Computed values

- Fr2AgAuS2 in C2/m: DFT (r2SCAN) (remark: doubtful: two programs disagree under PBEsol) cell volume per atom 35.6 Å^3/atom
- InWN3 in R3c: DFT (PBEsol) wavenumber of the lowest-lying optical phonon at the Brillouin zone centre (negative if imaginary) 125.0 cm-1, average ε∞ 11.86, mean long-wavelength refractive index 3.444, birefringence n∥ − n⊥ relative to the optic axis -0.566
- MoNi in P4/mmm, on the lattice of MoIr: DFT (PBEsol) (remark: doubtful) magnetization M 0.00 μ_B/atom
- NaLi2Nb3O6 in Cm: DFT (r2SCAN) cell parameter a 5.057 Å, lattice parameter b 8.758 Å, unit-cell edge length c 5.759 Å, ρ 5.604 g/cm3, mean NN distance 2.126 Å, lattice parameter β (conventional cell) 107.0 °
- scandium(III) sulfide (Sc2S3) in R-3: DFT (r2SCAN) wavenumber of the lowest-lying optical phonon at the Brillouin zone centre (negative if imaginary) 131.3 cm-1, average ε∞ 6.954, mean long-wavelength refractive index 2.637, birefringence n∥ − n⊥ relative to the optic axis -0.122
- SnGe3Si2N8 in R3m: DFT (r2SCAN) reciprocal of the direction-averaged inverse hole effective mass 0.726 mₑ
- IrPdO4 in Cmmm, +2.25% biaxial strain in the (001) plane, other dimensions held: DFT (PBEsol) magnetization M 0.11 μ_B/atom
- Hf3GeO8 in Pmmm: DD-r2SCANH computed electronic band gap 4.26 eV
- Nb2W2MoC5 in P3m1: DFT (r2SCAN) intrinsic resistivity at 300 K 35.7 micro-ohm cm
- LaScAsTe in R3m: HISS computed electronic band gap 0.00 eV
- CdMg5S4Te2 in P3m1: DFT (r2SCAN) wavenumber of the lowest-lying optical phonon at the Brillouin zone centre (negative if imaginary) 27.37 cm-1
- YAg2Si2 in Fmmm: DFT (r2SCAN) cell volume per atom 18.4 Å^3/atom
- orthorhombic tridymite (silica) in C2221, +0.8% uniaxial strain along [100]: Tersoff (force field) cell volume per atom 15.8 Å^3/atom [observed: unstrained SiO2 (C2221): volume 15.08 Å³/atom (diffraction)]
- K2GaBiO4 in P2/m: DFT (PBEsol) effective mass of electrons 0.59 mₑ
- CaTi2O5 in C2: r2SCAN+rVV10 (remark: doubtful: it includes the strain energy of another functional's geometry) formation enthalpy -3.43 eV per atom
- TaPd in P4/nmm: mBEEF cell volume per atom 16.0 Å^3/atom
- Ta4W2Ti3 in P-3m1: HSE03 computed electronic band gap 0.00 eV
- Ge3SnS2Se2 in Cmmm: DFT (PBEsol) Hill shear modulus 42.05 GPa, polycrystalline Young's modulus (Hill) 104.0 GPa, Poisson's ratio (Voigt–Reuss–Hill average) 0.236, isotropic aggregate VP 4.756 km s⁻¹, vt (polycrystal) 2.794 km s⁻¹, Debye temperature (elastic) 331.5 K
- cesium dichloroiodide (CsICl2) in P63/mmc: PET-OMat-S (machine-learned potential) formation enthalpy -1.34 eV per atom [observed: CsICl2 (R-3m): formation enthalpy -511 kJ/mol, or -1.324 eV/atom (powder, reaction calorimetry with aqueous silver nitrate)]
- Mg2Ni3As in R-3m: DFT (PBEsol) intrinsic resistivity at 300 K 13.6 micro-ohm cm
- TiGeO4 in I-4m2, -1% biaxial strain in the (001) plane: SCAN+rVV10 cell volume per atom 10.9 Å^3/atom
- HfSnS2Te2 in P3m1, +1% uniaxial strain along [11-20]: rVV10 cell volume per atom 28.2 Å^3/atom
- GaSnSb in P-3m1, +1.5% uniaxial strain along [1-100]: DFT (LDA) cell volume per atom 30.0 Å^3/atom
- Ba5Sb2OTe in P4/mmm: DFT (r2SCAN) reciprocal of the direction-averaged inverse hole effective mass 0.284 mₑ